## K2In2SiS4 (space group P2_12_12, no. 18)
DFT (r2SCAN) results
ρ: 2.86 g/cm^3
energy of cohesion: 3.51 eV atom⁻¹

## CdSnP2Se6 (space group P2_1, no. 4)
DFT (r2SCAN) results
ρ: 4.69 g/cm^3
energy of cohesion: 2.94 eV atom⁻¹

## chalcopyrite AgInTe2
hybrid DFT (HSE06) results
computed smallest direct band-gap energy E_g,dir: 0.99 eV
ρ: 5.80 g/cm^3
signed distance to the hull of all other phases (positive above): -63 meV/atom
measured: smallest direct gap 1.12 eV (300 K, absorption), density 6.12 g/cm³ (chalcopyrite, X-ray)

## ordered LaI1.5Cl1.5 (space group P-6, no. 174)
HSE06+D3 results
net spin moment: 0.00 μB per atom

## SrNiIn4 (space group Cmcm, no. 63)
DFT (r2SCAN) results
room-temperature resistivity: 16.8 uOhm cm

## AcS3 (space group P6_3/m, no. 176)
DFT (r2SCAN) results
remark: the magnetic order is undecided
largest site-resolved magnetic moment: 0.78 μB
saturation magnetization: 0.09 T
energy of the lowest non-ferromagnetic order relative to the ferromagnetic state: -5 meV per magnetic atom

## LiSbSe2 (space group Cm, no. 8)
r2SCAN+rVV10 results
ρ: 5.00 g/cm^3
signed distance to the hull of all other phases (positive above): 10 meV/atom
energy of cohesion: 3.16 eV atom⁻¹

## ordered ZrBr0.5Cl0.5 (space group R3m, no. 160), temperature: 900, doping: 20
a constant relaxation time in r2SCAN with spin-orbit coupling results
thermopower at 900 K for electron doping of 10²⁰ cm⁻³ within the constant scattering time approximation: -52 μV K⁻¹
thermopower at 900 K for hole doping of 10²⁰ cm⁻³ within the constant scattering time approximation: -28 μV K⁻¹

## ZrVAs (space group I4/mmm)
DFT-PBEsol results
ρ: 7.42 g/cm^3
DOS at the Fermi level: 0.66 per eV per atom

## NaInO2 (space group R-3m, no. 166)
DFT (r2SCAN) results
ρ: 5.70 g/cm^3
signed distance to the hull of all other phases (positive above): -171 meV/atom
energy of cohesion: 4.17 eV atom⁻¹

## CsCl-type LaZn (space group Pm-3m, no. 221)
DFT (r2SCAN) results
V/N: 26.4 Å³ per atom
measured: volume 26.37 Å³/atom (diffraction)

## FeNi3H (space group Pm-3m)
DFT (r2SCAN) results
net spin moment: 0.98 μB per atom

## Mg5HgTl3Al (space group P4mm, no. 99), wavelength: 800, thickness: 10
PBE, for the best-conducting or the mean polarisation results
lowest plasmon energy for the most conductive or the average polarisation: 10.49 eV

## LuAgZnS3 (space group R3m, no. 160)
DFT (r2SCAN) results
electronic contribution to the dielectric constant: 5.81
lowest optical phonon frequency at Γ: 7 cm⁻¹
maximum phonon frequency ω_max at Γ (with NAC): 380 cm⁻¹

## antiperovskite Co3ZnN
DFT (r2SCAN) results
net spin moment: 0.71 μB per atom

## Be2In2Te5 (space group C2, no. 5)
at 0 K, r2SCAN results
largest linear electro-optic coefficient at constant strain: 7.47 pm/V
clamped n³r along the optimal direction: 179.6 pm/V
highest ratio of constant-strain n³r to relative permittivity along the field: 15.76 pm/V

## SeO2 (space group Ama2)
hybrid DFT (HSE06) results
computed bandgap energy: 4.90 eV

## KCuSe (space group P63/mmc)
hybrid DFT (HSE06) results
computed bandgap energy: 1.30 eV

## AlSbBr5 (space group P-1, no. 2)
r2SCAN+D4 results
formation energy from the elements: -0.92 eV atom⁻¹

## BaInPF (space group R-3m, no. 166), temperature: 300
Boltzmann equation in PET-MAD, on a structure that the potential relaxed and DFT didn't results
ratio of coherences' conductivity κ_C to total lattice thermal conductivity at room temperature (Boltzmann equation, machine-learned force field): 2 %
MLIP-BTE ratio of four-phonon to total scattering for heat-conducting modes at room temperature: 8 %
MLIP-BTE mean free path Λ_50 at 50% thermal conductivity accumulation at room temperature: 48.9 nm

## Zr2CN (space group P4/mmm, no. 123)
PBEsol, Reuss's bound at 300 K results
B_R (300 K, PBEsol): 246 GPa

## Au3Si (space group Pnma, no. 62)
DFT (r2SCAN) results
formation energy from the elements: 0.08 eV atom⁻¹

## Hf2S (space group P63/mmc)
DFT (r2SCAN) results
room-temperature resistivity: 44.0 uOhm cm

## Na2Ca2Ta3O10 (space group I4/mmm, no. 139)
r2SCAN+rVV10 results
ρ: 6.27 g/cm^3
signed distance to the hull of all other phases (positive above): 78 meV/atom
energy of cohesion: 6.55 eV atom⁻¹
DOS at the Fermi level: 0.09 per eV per atom

## BiGaO3 (space group R3c, no. 161)
hybrid DFT (HSE06) results
V/N: 12.2 Å³ per atom

## KZn2As2 (space group P-3m1, no. 164)
r2SCAN+rVV10 results
net spin moment: 0.00 μB per atom

## Zr2N2ICl (space group R3m)
r2SCAN+rVV10, averaged at 300 K results
average effective mass of holes: 0.69 m_0

## K3MgF5 (space group P4/mmm, no. 123)
DFT (r2SCAN) results
V/N: 15.8 Å³ per atom

## CsPbCl2F (space group Amm2, no. 38)
DFT (r2SCAN) results
electronic contribution to the dielectric constant: 3.36

## Ti5Sn3S (space group P63/mcm)
DFT (r2SCAN) results
V/N: 17.8 Å³ per atom

## BS2 (space group P2_1/c, no. 14)
DFT (r2SCAN) results
V/N: 22.1 Å³ per atom

## Ra2SrCl6 (space group Immm, no. 71)
r2SCAN, of the electrons alone results
birefringence: 0.004
refr. index: 1.665